crystal & symmetry & case & experiment & theory & result \\
\hline
orthorhombic Ca2Si & Pnma & - & - & PET-OMAD-S (machine-learned potential) & Hill-averaged shear modulus GH 23.10 GPa; VRH-averaged elastic modulus E 57.41 GPa; Poisson's ratio (Hill) 0.242; speed of sound (longitudinal, polycrystalline) 5.484 km s⁻¹; aggregate shear-wave velocity VS 3.198 km s⁻¹; θD from the mean sound velocity 354.1 K \\
TaNbMo2 & Fm-3m & on the lattice of TaWMo2 & - & PET-MAD-S 1.6 (machine-learned potential) & Hill-averaged shear modulus GH 77.28 GPa; VRH-averaged elastic modulus E 202.5 GPa; stiffness matrix element C11 299.6 GPa; stiffness matrix element C12 116.6 GPa; stiffness matrix element C44 69.01 GPa; Poisson's ratio (Hill) 0.310 \\
MgCdTe2 & P3m1 & - & - & PBEsol & Hill-averaged shear modulus GH 12.29 GPa; VRH-averaged elastic modulus E 33.35 GPa; stiffness matrix element C11 56.56 GPa; stiffness matrix element C12 32.84 GPa; stiffness matrix element C13 26.81 GPa \\
rock-salt KF & - & - & shear modulus = 16 GPa, Young's modulus = 41 GPa, C11 = 65.6 GPa (NaCl structure, single crystal, 298 K, adiabatic, ultrasonic), C12 = 15 GPa (rocksalt), C44 = 12.5 GPa (rocksalt) & PET-OMAD-S (machine-learned potential) & Hill-averaged shear modulus GH 17.92 GPa; VRH-averaged elastic modulus E 45.14 GPa; stiffness matrix element C11 66.08 GPa; stiffness matrix element C12 13.95 GPa; stiffness matrix element C44 13.88 GPa; highest Γ-point phonon frequency of the simulation cell 195.6 cm^-1 \\
chalcopyrite GaAgTe2 & - & - & - & PBEsol & Hill-averaged shear modulus GH 18.12 GPa; VRH-averaged elastic modulus E 48.41 GPa; stiffness matrix element C11 65.69 GPa; stiffness matrix element C12 41.67 GPa; stiffness matrix element C13 41.48 GPa \\
L12 Cu3Au & Pm-3m & external pressure of 8 GPa & Cu3Au (L1_2, Pm-3m) at ambient pressure: C11 = 187 GPa (single crystal, 298 K), C44 = 68 GPa (single crystal, 298 K); Cu3Au (Pm-3m) at ambient pressure: C12 = 138.3 GPa (single crystal); Cu3Au (fcc, Fm-3m) at ambient pressure: Young's modulus = 114.74 GPa (polycrystal) & PET-OMAD-S (machine-learned potential) & Hill-averaged shear modulus GH 61.83 GPa; VRH-averaged elastic modulus E 168.2 GPa; stiffness matrix element C11 249.2 GPa; stiffness matrix element C12 177.1 GPa; stiffness matrix element C44 88.76 GPa; Poisson's ratio (Hill) 0.361 \\
InBP2 & P-4m2 & - & - & PET-OMAD-S (machine-learned potential) & Hill-averaged shear modulus GH 57.93 GPa; VRH-averaged elastic modulus E 145.8 GPa; highest Γ-point phonon frequency of the simulation cell 628.8 cm^-1; Poisson's ratio (Hill) 0.258; speed of sound (longitudinal, polycrystalline) 6.326 km s⁻¹; aggregate shear-wave velocity VS 3.611 km s⁻¹ \\
KCsBr2 & P4/mmm & - & - & PBEsol & Hill-averaged shear modulus GH 6.48 GPa; VRH-averaged elastic modulus E 16.77 GPa; highest Γ-point phonon frequency of the simulation cell 102.3 cm^-1; energy relative to the composition-weighted average of KBr and CsBr in their Fm-3m forms 32.33 meV per atom; Poisson's ratio (Hill) 0.295; speed of sound (longitudinal, polycrystalline) 2.603 km s⁻¹ \\
LuAsO4 & I41/amd & - & - & PBEsol & Hill-averaged shear modulus GH 64.15 GPa; VRH-averaged elastic modulus E 168.0 GPa; stiffness matrix element C11 258.0 GPa; stiffness matrix element C12 46.59 GPa; stiffness matrix element C13 100.5 GPa \\
HgCdSSe & P3m1 & - & - & WC & Hill-averaged shear modulus GH 12.49 GPa; VRH-averaged elastic modulus E 35.00 GPa; stiffness matrix element C11 77.42 GPa; stiffness matrix element C12 54.10 GPa; stiffness matrix element C13 45.06 GPa; stiffness matrix element C33 84.40 GPa \\
Cd3Pd2 & P-3m1 & - & - & PET-OMAD-S (machine-learned potential) & Hill-averaged shear modulus GH 24.87 GPa; VRH-averaged elastic modulus E 68.92 GPa; stiffness matrix element C11 135.6 GPa; stiffness matrix element C12 96.93 GPa; stiffness matrix element C13 60.02 GPa; stiffness matrix element C33 198.9 GPa \\
rock-salt BaO & Fm-3m & - & shear modulus = 36.7 GPa (rock salt, 280 K, adiabatic, Hill average of single-crystal constants, ultrasonic pulse), C11 = 125.7 GPa (single crystal, 293 K, ultrasonic), C12 = 50 GPa (experimental value quoted from Madelung's handbook), C44 = 35.5 GPa (single crystal, 293 K, ultrasonic) & PBEsol & Hill-averaged shear modulus GH 38.46 GPa; VRH-averaged elastic modulus E 99.09 GPa; stiffness matrix element C11 137.8 GPa; stiffness matrix element C12 48.04 GPa; stiffness matrix element C44 34.68 GPa \\
AlB2N2P & P3m1 & ε_biax = -1% in the (0001) plane & - & PBEsol & Hill-averaged shear modulus GH 106.2 GPa; VRH-averaged elastic modulus E 273.1 GPa; stiffness matrix element C11 356.9 GPa; stiffness matrix element C12 134.8 GPa; stiffness matrix element C13 102.3 GPa; stiffness matrix element C33 537.1 GPa \\
CdSe & P63/mmc & - & CdSe (P63mc): shear modulus = 15.3 GPa, Young's modulus = 42 GPa, Poisson's ratio = 0.37, longitudinal speed of sound = 3.86 km/s (300 K); CdSe (hexagonal, class 6mm, P63mc): transverse speed of sound = 1540 m/s (piezoelectrically stiffened shear mode v4D) & PET-OMAD-S (machine-learned potential) & Hill-averaged shear modulus GH 12.29 GPa; VRH-averaged elastic modulus E 34.81 GPa; energy relative to wurtzite 129.1 meV per atom; Poisson's ratio (Hill) 0.416; speed of sound (longitudinal, polycrystalline) 3.490 km s⁻¹; aggregate shear-wave velocity VS 1.324 km s⁻¹ \\
MoWGeSi & P3m1 & - & - & PET-MAD-S 1.6 (machine-learned potential) & Hill-averaged shear modulus GH 139.1 GPa; VRH-averaged elastic modulus E 339.5 GPa; stiffness matrix element C11 303.7 GPa; stiffness matrix element C12 107.7 GPa; stiffness matrix element C13 150.1 GPa; stiffness matrix element C33 443.9 GPa \\
zinc-blende AlP & F-43m & - & - & PET-OMAD-S (machine-learned potential) & Hill-averaged shear modulus GH 42.91 GPa; VRH-averaged elastic modulus E 109.8 GPa; stiffness matrix element C11 121.2 GPa; stiffness matrix element C12 63.55 GPa; stiffness matrix element C44 56.04 GPa; highest Γ-point phonon frequency of the simulation cell 431.4 cm^-1 \\